Simulation summary

In the lab, C14H14Cl2N2OZn (P-1) shows a = 7.981, b = 16.462, c = 19.508 Å (single crystal, 293 K, single-crystal X-ray diffraction, on the paper's own axes). r²SCAN+D3(BJ) predicts that C₁₄H₁₄Cl₂N₂OZn [P-1] has a lattice constant a of 7.638 Å, a lattice constant b of 9.051 Å, a lattice constant c of 10.47 Å, a density of 1.678 g/cm³, a mean distance to the nearest neighbour of 1.233 Å and a shortest distance from O to its first shell of neighbours of 1.329 Å. PET-OMat-S (machine-learned potential) gives Sc4AgNi2Li [R-3m] a bulk modulus of 78 GPa. r2SCAN meta-GGA predicts that CdPb₃Se₂Te₂ [R-3m] (+0.75% (11-20) biaxial strain) has a hole mass (harmonic mean over directions) of 0.348 m_e, an energy relative to the unstrained cell of 0.607 meV/atom and a mean in-plane stress, positive in tension of 0.468 GPa. BEEF-vdW gives Al₃GaNb₂ [R-3m] a lowest optical phonon at the zone centre (negative if imaginary) of 92.10 cm⁻¹. DFT (PBEsol) predicts that Al₅PtCo₄ [P4/mmm] (-0.8% (001) biaxial strain) has a volume of 11.8 Å³ per atom. In experiments on unstrained CdSe (P63mc), the hole mass is 0.6 m_e (density-of-states). SCAN predicts that zinc-blende cadmium selenide (+2.4% (110) biaxial strain) has a hole mass (harmonic mean over directions) of 0.209 m_e, an energy relative to the unstrained cell of 7.591 meV/atom and a mean in-plane stress, positive in tension of 1.892 GPa. DFT (PBEsol) gives WAlInO₆ [P-31c] (+1.2% (11-20) biaxial strain) a volume of 11.2 Å³ per atom. MACE-MPA-0 (machine-learned potential) predicts that SnCo₂Fe [P4/mmm] (-0.8% (001) biaxial strain) has a volume of 13.3 Å³ per atom. r2SCAN meta-GGA gives Mo₇V [P4/mmm] a density of states within about 0.2 eV of the Fermi level of 0.513 states/eV per atom. r²SCAN+D3(BJ)-ATM+SOC predicts that LaYSbBi [R3m] (+2% strain applied along the [11-20] axis) has a density of states within about 0.2 eV of the Fermi level of 0.135 states/eV per atom. As measured, Cu3AsS4 (Pmn21) has a formation enthalpy of -172.2 kJ/mol (powder, 298 K, EMF). DFT (PBEsol) predicts that Cu₃AsS₄ [Pc] (remark: doubtful: it relaxed to a cell whose proportions differ from the given one's by over 8%) has a formation energy of -0.19 eV per atom. LAK gives MgWCo4Ga2 [P4/mmm] (remark: doubtful: it includes the strain energy of another functional's geometry) a formation energy of 0.01 eV per atom. rVV10 predicts that C₂₆H₁₂F₆N₂S₄ [P-1] (remark: doubtful) has an electron effective mass of 7.74 electron masses. PET-OMat-S (machine-learned potential) gives Ga₂Li₂YCa [P-3m1] (remark: without LO-TO splitting) a highest zone-center phonon of 357 cm⁻¹. HISS gives VMn₃Ag₃S₈ [R-3m] ((0001)-plane biaxial strain: +1.5%, cell clamped out of plane) a magnetic moment of 0.87 μB per atom. BEEF-vdW gives HgInLaTe₃ [Cmcm] an elastic Debye temperature of 113.8 K. r2SCAN meta-GGA gives CoPd₈Fe₂ [C2/m] a calculated band gap of 0.00 eV. DFT (PBEsol) gives Fe₂B₃ [Cmcm] (remark: without LO-TO splitting) a highest zone-center phonon of 908 cm⁻¹. DFT (PBEsol) gives HfZrIr2Co2In2 [P-4m2] a formation energy of -0.48 eV per atom. HSEsol gives C₁₈H₁₆S₂ [P2₁/c] (pressure: 4.5 GPa) (remark: doubtful) a hole mass (harmonic mean over directions) of 2.350 m_e. r2SCAN meta-GGA predicts that CsKH2Br4 [I422] has a volume of 31.9 Å³ per atom. PET-OMAD-S (machine-learned potential) predicts that SnPd₅ [Pmmn] has a volume of 15.2 Å³ per atom. MACE-MPA-0 (machine-learned potential) gives AuCuSr₄Sb₂ [P4/mmm] a bulk modulus of 31 GPa. MACE-MPA-0 (machine-learned potential) predicts that RuMoNb₆ [Pmmm] has a shear modulus (Hill average) of 60.20 GPa, a Young's modulus (Hill average) of 166.2 GPa, a Poisson's ratio (Hill average) of 0.381, a longitudinal speed of sound in a polycrystal of 5.864 km/s, a transverse speed of sound in a polycrystal of 2.576 km/s and an elastic Debye temperature of 335.0 K. r2SCAN meta-GGA gives cinnabar cadmium telluride (+3.6% shear, axes [11-20] and [0001]) a median energy of the optical transitions of 3.675 eV, an energy relative to the unstrained cell of 2.478 meV/atom and a shear stress of 0.697 GPa. MS1 gives Ti2TaCr [P4/mmm] a density of states within about 0.2 eV of the Fermi level of 1.405 states/eV per atom and a mean Fermi velocity of 3.076 10⁵ m/s. SevenNet-0+D3(BJ) (machine-learned potential) gives Al₃PAs₂ [I-4m2] a bulk modulus of 82 GPa. MACE-MPA-0 (machine-learned potential) gives γ-magnesium hydride [Pbcn] (-1.6% strain applied along the [010] axis) an energy relative to the unstrained cell of 0.588 meV/atom and a uniaxial stress, positive in tension of -1.186 GPa. DFT (PBEsol) gives Cu₂Fe₃ [R-3m] (remark: not the ground state) a magnetic moment of 0.69 μB per atom. Experimentally, HgWO4 (C2/c) has a highest zone-centre phonon of 924 cm⁻¹ (powder, Raman scattering at ambient pressure). MACE-MPA-0 (machine-learned potential) predicts that mercury tungstate [I4₁/a] (remark: without LO-TO splitting) has a highest zone-center phonon of 859 cm⁻¹. r2SCAN meta-GGA predicts that La2ZrSn2 [Immm] has a formation energy of -0.67 eV per atom. SevenNet-l3i5 (machine-learned potential) predicts that Sc₄CaSrO₈ [Amm2] has a bulk modulus of 139 GPa.